First-principles data

formula & space group & case & functional & remark & result & experiment \\
\hline
sinoite (N$_2$OSi$_2$) & - & under uniaxial strain of -1% in the [001] direction & HSE06@PBE & - & computed smallest direct gap 6.566 eV & - \\
L12 Cu$_3$Pt & - & - & PBEsol & - & bulk modulus 199 GPa & - \\
Sb$_2$Te$_3$ & R$\bar{3}$m, No. 166 & - & LDA & - & volume 30.5 Å³/atom & volume 31.24 Å³/atom (diffraction) \\
AgAuPd$_2$ & Pmm2, No. 25 & - & SevenNet-0 (machine-learned potential) & - & shear modulus (Hill average) 24.24 GPa; Young's modulus (Hill average) 68.31 GPa; Poisson's ratio (Hill average) 0.409; longitudinal speed of sound in a polycrystal 3.507 km/s; transverse speed of sound in a polycrystal 1.374 km/s; elastic Debye temperature 181.3 K & - \\
O$_3$SiZn & Imm2, No. 44 & under uniaxial strain of -1% in the [010] direction & PBE & - & mean electron effective mass 0.32 m_e & - \\
ordered Mg$_{0.5}$Hg$_{0.5}$Se & R3m, No. 160 & in the unit cell of MgHgS$_2$ & r2SCAN & without LO-TO splitting & highest zone-center phonon frequency 347 cm-1 & - \\
ordered InP$_{0.5}$As$_{0.25}$Sb$_{0.25}$ & P$\bar{4}$m2, No. 115 & - & PBEsol & without LO-TO splitting & highest zone-center phonon frequency 302 cm-1 & - \\
zinc blende Si$_{0.5}$Sn$_{0.5}$ & - & - & PBEsol & - & density 4.519 g/cm³; mean distance to the nearest neighbour 2.597 Å; lattice constant a 5.998 Å; shortest distance from Sn to another atom 2.597 Å & - \\
ordered Hf$_{0.25}$Ti$_{0.75}$Se$_{1.5}$S$_{0.5}$ & - & sheet, in the unit cell of HfSn$_3$Se$_6$S$_2$ & PBEsol & - & mean distance to the nearest neighbour 2.549 Å; height between the outermost atoms 2.955 Å; mean distance from the Ti site to its 6 nearest neighbours 2.569 Å & - \\
O$_2$Si & Pnma, No. 62 & - & HSE06@PBE & - & computed smallest direct gap 7.455 eV & O2Si (P42/mnm): optical gap 8.75 eV (single crystal, 290 K, optical absorption threshold) \\
Co$_2$CuNi & Pmm2, No. 25 & biaxial ε$_∥$ = -1.2%, (001) plane & r2SCAN & - & net magnetic moment 1.06 μB/atom & - \\
INaSiSr$_2$ & P4mm, No. 99 & under uniaxial strain of +2% in the [001] direction & PBEsol & - & energy relative to the unstrained cell 1.079 meV/atom; uniaxial stress, positive in tension 0.463 GPa & - \\